Pd$_7$Ag$_5$ [Pmm2, No. 25] / r2SCAN+SOC / average DOS within approximately ±0.4 eV of the Fermi level: 0.753 states/eV per atom
ordered MgSn$_{0.5}$Si$_{0.5}$P$_2$ [I-4, No. 82] / HSE06 hybrid DFT / cell parameter a: 5.796 Å / c-axis lattice parameter: 10.87 Å
YTaN$_2$ [Pnma, No. 62] / r2SCAN meta-GGA / calculated band gap: 0.0 eV
layered lithium niobite, substitutional aluminum impurity at the lithium site (AlLi), 1-in-8 replacement / HSE06 hybrid DFT (remark: doubtful: it includes the strain energy of another functional's geometry) / energy of substitution: 4.3 eV
alpha-GeSe [Pnma], O substituting for Se, 1 in 16 / MACE-MPA-0 (machine-learned potential) (remark: doubtful: it includes the strain energy of another functional's geometry) / energy of substitution: -1.3 eV
Ca2TiRh4As3 [P-4m2], neutral Rh-on-As antisite (5-fold site), 30-atom cell, from the pure elements / r2SCAN meta-GGA / energy of formation: 2.6 eV
MgInBi [F-43m, No. 216], neutral interstitial indium ($\mathrm{In_{i}}$), calculated in a cell of 24 atoms / HSE06 hybrid DFT / calculated gap between the highest occupied and lowest unoccupied levels: 0.000 eV
germanium monotelluride, neutral germanium vacancy (VGe) in a sheet, 36-atom supercell, Ge-rich conditions / r2SCAN meta-GGA / energy of formation: 0.8 eV
ScSbSe$_3$, two-dimensional structure / DFT (PBEsol) / E$_{vac}$ − E$_{CBM}$: 4.6 eV
CaGeO3 [C2/c] / HSE06 hybrid DFT / mean atomic volume: 14 Å³/atom [observed: CaGeO3 (Pnma): volume = 10.32 Å³/atom (diffraction)]
In$_5$Al$_2$P$_7$ [P1, No. 1], substitutional silicon impurity at the indium site (SiIn) (site 2 of 5), 1-in-10 replacement / r2SCAN meta-GGA / cell parameter a: 4.095 Å / unit-cell parameter b: 7.008 Å / c-axis lattice parameter: 12.11 Å / doped-site bond distance d$_{avg}$, averaged over the 4 nearest neighbours: 2.288 Å / atomic volume change ΔΩ/Ω$_0$: -2.012 %
TiTaW$_4$ [Cmmm, No. 65], (100) surface plane, film thickness 4.5 Å / DFT (PBEsol) / calculated band gap: 0.0 eV
Mg2NiBr6 [C2/m], sheet, 1 layer / HSE06+D3 / maximum local spin moment: 1.615 μB
Ca$_2$LaYAl$_4$Si$_4$ [C2/m, No. 12] / BEEF-vdW (remark: doubtful: it includes the strain energy of another functional's geometry) / formation energy referenced to the P-3m1 phases of CaLaAl$_2$Si$_2$ and CaYAl$_2$Si$_2$: 6.135 meV/atom
D019 WIr3 [P63/mmc], Pt substituting for W, 1 in 6 / GAM / average DOS within approximately ±0.4 eV of the Fermi level: 0.735 states/eV per atom
In$_4$Ga$_3$Te$_6$Se [P-1, No. 2] / r2SCAN meta-GGA / cell parameter a: 4.292 Å / unit-cell parameter b: 9.472 Å / c-axis lattice parameter: 10.45 Å / calculated density: 6.545 g cm⁻³ / mean nearest-neighbor separation: 2.961 Å / minimum distance between any two atoms: 2.924 Å
YRu$_2$Ga$_2$B [P4/mmm, No. 123], neutral boron on the gallium site (BGa), 24-atom cell, chemical potentials of the pure elements / optB88-vdW (remark: doubtful: it includes the strain energy of another functional's geometry) / energy of formation: 0.9 eV
AlB2-type HfB2 [P6/mmm], Zr substituting for Hf, 1 in 8 / MS-PBEl / average DOS within approximately ±0.4 eV of the Fermi level: 0.098 states/eV per atom
CoNi$_3$Al$_3$ [Imm2, No. 44], (010) surface plane, film thickness 8.8 Å / r2SCAN meta-GGA / E$_{surf}$: 2.1 J/m^2
ordered Ta$_{0.5}$Nb$_{0.5}$C [R3m, No. 160], substitutional phosphorus impurity at the carbon site (PC) (site 3 of 8), 4.17% P substitution / DFT (PBEsol) / average DOS within approximately ±0.4 eV of the Fermi level: 0.344 states/eV per atom
MgAu2ZnAl [P3m1], (11-20) surface, 6.7 Å film / r2SCAN meta-GGA / mean nearest-neighbor separation: 2.572 Å / distance between the top and bottom atomic planes of the slab: 4.732 Å / minimum distance between any two atoms: 2.515 Å
Al$_2$TeSe$_4$ [I4/m, No. 87] / DFT (PBEsol) / frequency of the lowest Γ-point optical mode (negative values denote imaginary frequencies): 92.72 cm^-1 / one-third of the trace of the high-frequency dielectric tensor: 9.591 / direction-averaged n(0): 3.097
IrRhAl$_2$ [Fm-3m, No. 225], (110) surface plane, film thickness 6.3 Å / r2SCAN+SOC / electron work function: 4.9 eV
TaCo$_2$Al$_5$ [I4/mmm, No. 139], (100) surface plane, film thickness 7.8 Å / HSE03 / average DOS within approximately ±0.2 eV of the Fermi level: 0.523 states/eV per atom